Computed values

With r2SCAN+rVV10, we obtain for KAu2As [I-42d] an atomic volume of 30.9 Å³/atom.
Calculations on Pt2Sn [P6_3/mmc] with the learned potential PET-MAD, at its own relaxed structure and not DFT's yield a MLIP-relaxed volume of 17.03 Å³/atom, an E_f (MLIP energies, MLIP-relaxed geometries) of -0.384 eV atom⁻¹ and a ΔE_MLIP vs. competing phases (all phases MLIP-relaxed) of 77 meV per atom.
With r2SCAN meta-GGA, we obtain for the (11-22) surface of AgGaS2 [P63/mmc] (remark: perhaps lowered by a distortion) a surface energy of 0.25 J m⁻².
Calculations on a (100)-oriented surface of V4N5 [I4/m] with r2SCAN meta-GGA yield a WF of 4.50 eV.
With r2SCAN meta-GGA, we obtain for Hf2TaMoMn5 [R-3m] a maximum magnetic moment on an individual atom of 2.86 Bohr magnetons, a saturation magnetization of 0.00 T and a Fermi-level spin polarization magnitude of 0.00 %.
With r2SCAN meta-GGA, we obtain for KAg3P [P63/mmc] a net magnetization of 0.00 μB/atom.
Calculations on Cu3AlAs2 [P3m1] with r2SCAN+rVV10 yield a volumetric mass density of 6.08 g/cm³, a formation energy ΔEcp relative to the most competing phases of 89 meV per atom, a cohesive energy of 3.82 eV atom⁻¹ and a DOS(EF) of 0.17 per eV per atom.
With r2SCAN meta-GGA, we obtain for Ni2Pd3Cu3 [P4mm] (remark: the magnetic order is undecided) a maximum magnetic moment on an individual atom of 0.89 Bohr magnetons, a saturation magnetization of 0.00 T, a Fermi-level spin polarization magnitude of 0.00 % and a magnetic energy difference ΔE = E_other − EFM (lowest-energy other order) of -1 meV per magnetic atom.
With r2SCAN meta-GGA, we obtain for TlRuO4 [P-1] an atomic volume of 12.3 Å³/atom.
With r2SCAN meta-GGA, we obtain for HP3-SiS2 an atomic volume of 22.4 Å³/atom. When SiS2 (I-42d) is measured, the volume is 21.34 Å³/atom (diffraction).
Calculations on Ti2MoFe4Sn [P4/mmm] with r2SCAN meta-GGA yield a K0 of 128 GPa.
With r2SCAN meta-GGA, we obtain for La2ScO4 [I4/mmm] (spin-restricted) a formation energy of -3.48 eV atom⁻¹.
Calculations on In2Ti2O7 [C2/m] with r2SCAN meta-GGA yield a formation energy of -2.62 eV atom⁻¹.
Calculations on a (101)-oriented surface of CsK2LiGe2Si2 [Pnma] with r2SCAN meta-GGA (remark: perhaps lowered by a distortion) yield a surface energy of 0.31 J m⁻².
With r2SCAN+U, we obtain for Li2AlMoO4 [R-3m] (remark: the magnetic order is undecided) a maximum magnetic moment on an individual atom of 0.20 Bohr magnetons, a saturation magnetization of 0.06 T, a Fermi-level spin polarization magnitude of 7 % and a magnetic energy difference ΔE = E_other − EFM (lowest-energy other order) of 0.0 meV per magnetic atom.
With AMSET (on r2SCAN's bands), we obtain for Pb2HfO4 [Pbam] (light: 405, lifetime: 1, gap: HSE06, bands: semilocal) an electron mobility μn in the solar cell of 38.4 cm2/V·s and a μh in the photovoltaic cell of 17.6 cm2/V·s.
With r2SCAN+U, we obtain for CoFeVO5 [Pnma] a calculated VBM–CBM gap of 1.35 eV.
Calculations on RuAl2Si [Pna2_1] with r2SCAN meta-GGA yield a formation energy of -0.44 eV atom⁻¹.
Calculations on CoPd9Tl2As2 [Cmm2] (double counting: fixed, bands: r2scan, kelvin: 600) with r2SCAN+DMFT at 600 K with a fixed double counting yield a proportion of states on the magnetic ions at the poorer edge of the DMFT band gap, defined as 0 if the gap is absent or set by a broad band of 0.00 %.
Calculations on In2TaO5 [Cc] with r2SCAN meta-GGA yield a net magnetization of 0.00 μB/atom.
Calculations on Al5Sb4P [P2_1] with r2SCAN+rVV10 yield a formation energy of -0.31 eV atom⁻¹.
With r2SCAN+rVV10, we obtain for Cs3AgAu2As2 [C2/m] a formation energy of -0.55 eV atom⁻¹.
With HSE06 hybrid DFT, we obtain for CrVO4 [Cc] a formation energy of -2.31 eV atom⁻¹.
With r2SCAN meta-GGA, we obtain for (NO2)Zr6(SO4)5F15 [P1] a K0 of 18 GPa.